According to PBE, Hf5C2N3 [C2/m] (-3% biaxial strain in the (001) plane) has a longest distance from C to its first shell of neighbours of 2.295 Å and a strain normal to the (001) plane of 1.656 %. According to PBE, 2H-SiC [P63mc] (pressure: 10 GPa) has a lattice constant a of 3.048 Å, a lattice constant c of 5.000 Å, a density of 3.310 g/cm³, a mean distance to the nearest neighbour of 1.866 Å, a shortest distance from Si to its first shell of neighbours of 1.866 Å and a longest distance from Si to its first shell of neighbours of 1.879 Å. As measured, SiC (2H wurtzite, P63mc) at ambient pressure has a density of 3.2 g/cm³ (single crystal, X-ray density, X-ray diffraction). As measured, SiC (2H, P63mc) at ambient pressure has a = 3.076, c = 5.048 Å. At the PBEsol level, rhombohedral GaP [R-3m] (remark: without LO-TO splitting) shows a highest zone-center phonon frequency of 459 cm-1. Measurements on GaP (zinc blende, F-43m) find a highest zone-centre phonon of 367 cm⁻¹ (Raman spectroscopy). At the PET-MAD-S 1.6 (machine-learned potential) level, GeBi2Te4 [I-4m2] shows a volume of 33.7 Å³/atom. As measured, GeBi2Te4 (R-3m) has a volume of 29.61 Å³/atom (diffraction). According to PBEsol, orthorhombic ReNiP [Pnma] (remark: doubtful: it includes the strain energy of another functional's geometry) has a formation energy of -0.33 eV/atom. At the SevenNet-l3i5 (machine-learned potential) level, rhombohedral CaZnO2 [R3m] shows a bulk modulus of 89 GPa. At the PBEsol level, tetragonal Ni2O2Se [I41md] (pressure: 4.5 GPa) (remark: doubtful) shows a volume of 11.3 Å³/atom. At the PBEsol level, rhombohedral Al2PAs [R3m] (under biaxial strain of +3.6% in the (0001) plane) shows a calculated band gap of 1.17 eV. According to MACE-MPA-0 (machine-learned potential), tetragonal YNbSi4 [I4/mmm] has a bulk modulus of 90 GPa. At the r²SCAN+SOC level, cubic TaZn2 [Fd-3m] ([111] axis strained uniaxially by +0.5%) shows a density of states at the Fermi level of 0.387 states/eV per atom, an energy relative to the unstrained cell of 0.301 meV/atom and a uniaxial stress, positive in tension of 1.292 GPa. According to PBEsol, cubic WGeO4 [F-43m] (pressure: 1.5 GPa) has a volume of 29.8 Å³/atom. At the r2SCAN level, rhombohedral Na2Ta4O11 [R-3c] shows a hole mass (harmonic mean over directions) of 1.573 m_e. According to PBEsol+D3(BJ), trigonal Sn2S3Se [P3m1] (under biaxial strain of +1% in the (0001) plane) has an energy relative to the unstrained cell of 1.801 meV/atom and a mean in-plane stress, positive in tension of 1.450 GPa. According to PBEsol, trigonal W2TiReS8 [P3m1] (remark: doubtful) has a density of states within about 0.4 eV of the Fermi level of 0.302 states/eV per atom and a spin polarisation near the Fermi level of 11.43 %. According to PET-OMat-S+D3(BJ) (machine-learned potential), CaAl2Si2-type BaMg2As2 [P-3m1] has a formation energy of -0.93 eV/atom. According to PBE+D3(BJ), tetragonal Fe2SeTe [P4/nmm] ([110] axis strained uniaxially by +3%) has a volume of 19.1 Å³/atom.